Simulation summary

| Compound | Space group | System | Method | Remark | Result | observed |
|---|---|---|---|---|---|---|
| CsLuC$_2$O$_6$ | C2/c | uniaxial [100] strain of +2% | DFT (PBEsol) | doubtful | hole eff. mass (directional harmonic avg.) 2.617 m₀ | - |
| Ga$_2$AsBi | R3m | - | SCAN | - | electronic density of states near the Fermi level (within about 0.2 eV) 0.089 states/eV per atom | - |
| BaSrTi$_2$O$_6$ | Imm2 | - | DFT (PBEsol) | - | calculated bandgap 1.96 eV | Ba0.5Sr0.5TiO3 (alloy, Pm-3m): optical gap 3.96 eV (film) |
| SnPtS4 | P2/m | -2.25% biaxial strain in the (001) plane, other dimensions held | DFT-LDA | - | calculated bandgap 0.45 eV | - |
| HfSiO$_4$ | P2 | - | DFT (PBEsol) | - | conduction-band effective mass 0.61 m₀ | - |
| α-CdIn$_2$Se$_4$ | - | under +6.75% shear between [110] and [001] | DFT (PBEsol) | doubtful | static relative permittivity 12.0 | - |
| beta-SiC | - | +0.5% isotropic strain within the (001) plane | DFT (PBEsol) | without LO-TO splitting | top zone-centre optical mode 781 cm⁻¹ | unstrained SiC (3C (zinc blende), F-43m): highest zone-centre phonon 797.5 cm⁻¹ (292 K, FTIR reflectance) |
| Ga$_2$AlSb$_3$ | Imm2 | - | vdW-DF-cx | - | volume 29.7 Å³ per atom | - |